Compound  Space group  System  Theory  Remark  Calculated Eg [eV]  measured
trigonal PbTiCO  No. 156  -  HSEsol  -  0.00  -
W2Mo2SeS7  Cm  +3% biaxial strain in the (100) plane  GFN1-xTB (tight binding)  -  0.30  -
beta-AgBiSe2  -  [0001] axis strained uniaxially by -1.5%  HSE06@PBE  -  0.68  unstrained AgBiSe2 (P-3m1): band gap = 0.6 eV (at an unstated temperature)
rhombohedral KCd4P3  No. 166  -  HSEsol  -  0.53  -
orthorhombic In2GaP3  No. 44  -  PBEsol  -  0.81  -
trigonal CoZn5O6  No. 156  under biaxial strain of +2% in the (0001) plane, other dimensions fixed  PBE  -  0.00  -
orthorhombic GaAlPSb  No. 25  -  PBE  -  0.23  -
trigonal Tl2Ga2Se3Te  No. 156  [11-20] axis strained uniaxially by +2.4%  PBE+D3(BJ)  -  0.00  -
tetragonal Sr2TiSnO6  No. 123  -  PBE0  -  4.11  -
monoclinic GeSi5N8  No. 6  +1.5% equibiaxial strain in (001)  HSE06@PBE  -  5.17  -
tetragonal Pt3Cu2Hg3  No. 99  -1% equibiaxial strain in (001)  PBEsol  -  0.00  -
Zn5Ge3O8  Cm  -  rev-vdW-DF2  -  0.39  -
MgZnO2  P3m1  -  r2SCAN  -  2.13  Mg0.5Zn0.5O (alloy): band gap = 4.5 eV (film)
BaSrTi2O6  P4/mmm  at 3 GPa  HSEsol  -  3.15  Ba0.5Sr0.5TiO3 (alloy, Pm-3m): optical gap = 3.05 eV (film, spin-coated at 5500 rpm on Si, annealed at 850 C, Tauc plot from reflectance)
HfZrSn2S8  C2/m  +1% uniaxial strain along [010]  HSE06@PBE  doubtful: the step to a band edge, which was taken from another method's bands, may not hold here  1.12  -
Pt2Pd3RuSi3  Pm  -0.75% uniaxial strain along [100]  revTPSS  -  0.00  -
MgZn2O3  Cm  +1.2% biaxial strain in the (100) plane  HSE06@PBE  -  3.31  MgZn2O3 (alloy, P63mc): band gap = 3.99 eV (film, optical transmission)
monoclinic InGa2AlAs4  No. 8  ε = +1.5% along [001], all other strain components zero  HSE06  -  1.39  -
orthorhombic Li2AgSb  No. 63  +0.8% equibiaxial strain in (001)  HSE06@PBE  -  0.62  -
SnZrO3  R3m  -  HSE06@PBE  -  3.70  -
hexagonal TiWN2  No. 187  +1% equibiaxial strain in (0001)  PBE  -  0.00  -
double perovskite Cs2AgInBr6  No. 225  -  HSE03  -  0.96  optical gap = 2.36 eV (powder, diffuse reflectance)
orthorhombic WRuO4  No. 65  at 8 GPa  PBEsol+U  -  0.00  -
Sn2GeSiO8  Cmmm  -  HSE06@PBE  -  3.28  -